{"compound": "SrZn2N2", "space_group": "P-3m1", "method": "DFT (LDA)", "calculated band gap [eV]": 0.53, "experimental value": "band gap 1.6 eV (powder)"}
{"compound": "ordered W0.5Mo0.5Se2", "space_group": "Pmma", "system": "two-dimensional crystal, 2-layer stack", "method": "r2SCAN+D3(BJ)", "calculated band gap [eV]": 1.34, "experimental value": "W0.5Mo0.5Se2 (monolayer, P63/mmc): optical gap 1.63 eV (monolayer, 12 K, photoluminescence)"}
{"compound": "Sn2SSe3", "space_group": "P-3m1", "system": "sheet, 2 layers", "method": "hybrid DFT (HSE06)", "calculated band gap [eV]": 1.37}
{"compound": "Al2NP", "space_group": "R3m", "system": "(11-20) surface, 5.2 Å film", "method": "HSE06+D3(BJ)", "calculated band gap [eV]": 1.65}
{"compound": "Al3GaTe2SeS", "system": "two-dimensional crystal", "method": "HSE06+D3(BJ)", "calculated band gap [eV]": 2.51}
{"compound": "Li2ClF", "space_group": "P4/mmm", "system": "(110) surface plane, film thickness 21.2 Å", "method": "HSE06+D3(BJ)", "remark": "doubtful: the cells may differ in a second way, such as a distortion that only some of them made, so their differences needn't come from the stated change", "calculated band gap [eV]": 7.53}
{"compound": "AgAl3", "space_group": "C2/m", "system": "(100) surface, 14.3 Å film", "method": "DFT-PBE", "calculated band gap [eV]": 0.00}
{"compound": "MnCoPdNi", "space_group": "Pmm2", "system": "(110) surface plane, film thickness 6.3 Å", "method": "DFT-PBEsol", "calculated band gap [eV]": 0.00}